DFT results

| crystal | space group | system | method | remark | result | experimental value |
|---|---|---|---|---|---|---|
| monoclinic SnSbTe3 | P21/m, #11 | in the unit cell of GeSbTe3 | HSE06 | doubtful | mean density of states in a window of roughly ±0.2 eV centred on EF 0.360 states/eV per atom | - |
| rhombohedral BaLa2Ni | R3m, #160 | - | BEEF-vdW | - | mean density of states in a window of roughly ±0.2 eV centred on EF 1.506 states/eV per atom; mean magnitude of the group velocity on the Fermi surface 1.617 10⁵ m/s | - |
| orthorhombic MnWB4 | Immm, #71 | - | r2SCAN | - | mean density of states in a window of roughly ±0.2 eV centred on EF 0.417 states/eV per atom; DOS spin polarization near EF 26.93 %; largest local spin magnetic moment μ_spin 3.459 μB | - |
| tetragonal FeCu2Zn4 | I4/mmm, #139 | - | optB86b-vdW | - | mean density of states in a window of roughly ±0.2 eV centred on EF 0.618 states/eV per atom; DOS spin polarization near EF -39.75 %; largest local spin magnetic moment μ_spin 2.133 μB | - |
| V4WC4 | I4/m | - | HSEsol+SOC | - | mean density of states in a window of roughly ±0.2 eV centred on EF 0.345 states/eV per atom | - |
| orthorhombic GaAlNAs | P2221, #17 | biaxially strained by -1% in the (010) plane | rSCAN | doubtful: the average over energy may be far from the value at the Fermi level itself, and can even change the other way | mean density of states in a window of roughly ±0.2 eV centred on EF 0.149 states/eV per atom | - |
| C15 ZrCo2 | Fd-3m, #227 | - | LDA | - | mean density of states in a window of roughly ±0.2 eV centred on EF 1.260 states/eV per atom | - |
| rhombohedral SrAgCu2 | R-3m, #166 | - | r²SCAN+SOC | - | mean density of states in a window of roughly ±0.2 eV centred on EF 0.369 states/eV per atom; mean magnitude of the group velocity on the Fermi surface 7.366 10⁵ m/s | - |
| trigonal ZrTaNb | P3m1, #156 | - | HSE06 | - | mean density of states in a window of roughly ±0.2 eV centred on EF 1.034 states/eV per atom; mean magnitude of the group velocity on the Fermi surface 3.296 10⁵ m/s | - |
| orthorhombic Sc2NiBi | Amm2, #38 | - | r²SCAN-L | - | mean density of states in a window of roughly ±0.2 eV centred on EF 0.563 states/eV per atom; mean magnitude of the group velocity on the Fermi surface 2.894 10⁵ m/s | - |
| trigonal Nb2W4Mo3 | P-3m1, #164 | - | LDA | - | mean density of states in a window of roughly ±0.2 eV centred on EF 0.507 states/eV per atom | - |
| tetragonal TiAuAg2 | I4/mmm, #139 | - | rSCAN | doubtful: it relaxed to a cell whose proportions differ from the given one's by over 8% | mean density of states in a window of roughly ±0.2 eV centred on EF 0.750 states/eV per atom; mean magnitude of the group velocity on the Fermi surface 3.251 10⁵ m/s; DOS spin polarization near EF 53.73 %; largest local spin magnetic moment μ_spin 1.021 μB | - |
| palladium | - | - | r²SCAN-L | - | mean density of states in a window of roughly ±0.2 eV centred on EF 2.308 states/eV per atom; mean magnitude of the group velocity on the Fermi surface 2.740 10⁵ m/s; free-carrier plasma energy averaged over all directions 6.961 eV; mean ρ0 × λ over crystal directions 4.551 10⁻¹⁶ Ω m² | plasma energy 5.46 eV (Drude fit by eye to infrared optical constants) |
| orthorhombic InAg3 | Pmmm, #47 | - | PBEsol | - | mean density of states in a window of roughly ±0.2 eV centred on EF 0.298 states/eV per atom; mean magnitude of the group velocity on the Fermi surface 11.26 10⁵ m/s; free-carrier plasma energy averaged over all directions 8.268 eV; mean ρ0 × λ over crystal directions 9.343 10⁻¹⁶ Ω m² | - |
| tetragonal LaPtGe3 | I4mm, #107 | +1.5% [001] uniaxial strain | MGGAC | - | mean density of states in a window of roughly ±0.2 eV centred on EF 0.243 states/eV per atom | - |
| monoclinic Pt3TeS5 | Cm, #8 | - | rVV10 | - | mean density of states in a window of roughly ±0.2 eV centred on EF 0.130 states/eV per atom; isotropic shear modulus μ (Hill approximation) 32.29 GPa; E_Hill 79.75 GPa; Poisson's ratio from the Hill-averaged bulk and shear moduli 0.235 | - |
| monoclinic Nb2Re3 | C2/m, #12 | - | HSE06 | - | mean density of states in a window of roughly ±0.2 eV centred on EF 0.565 states/eV per atom | - |
| Au2AgIn2Sn | P-4m2 | -2.25% biaxial strain in the (001) plane, other dimensions held | HSE12s | - | mean density of states in a window of roughly ±0.2 eV centred on EF 0.279 states/eV per atom; ⟨σ∥⟩ (tension positive) -4.170 GPa | - |
| orthorhombic Ta2NbGe6 | C222, #21 | - | HISS | - | mean density of states in a window of roughly ±0.2 eV centred on EF 0.312 states/eV per atom | - |
| Sr2Pt2InSi | P4mm | - | rev-vdW-DF2 | - | mean density of states in a window of roughly ±0.2 eV centred on EF 0.662 states/eV per atom | - |
| rhombohedral Pt3In2Te2 | R-3m, #166 | - | AM05 | - | mean density of states in a window of roughly ±0.2 eV centred on EF 0.394 states/eV per atom | - |
| tetragonal Pb2Si3C4Ge | I-4m2, #119 | in the unit cell of Sn2Si3C4Ge | TM | - | mean density of states in a window of roughly ±0.2 eV centred on EF 0.151 states/eV per atom | - |
| orthorhombic Zr4N3 | Cmmm, #65 | - | vdW-DF2 | - | mean density of states in a window of roughly ±0.2 eV centred on EF 0.468 states/eV per atom | - |
| Sc2Zn | I4/mmm | on the lattice of Hf2Zn | LDA | - | mean density of states in a window of roughly ±0.2 eV centred on EF 1.449 states/eV per atom; mean magnitude of the group velocity on the Fermi surface 1.794 10⁵ m/s | - |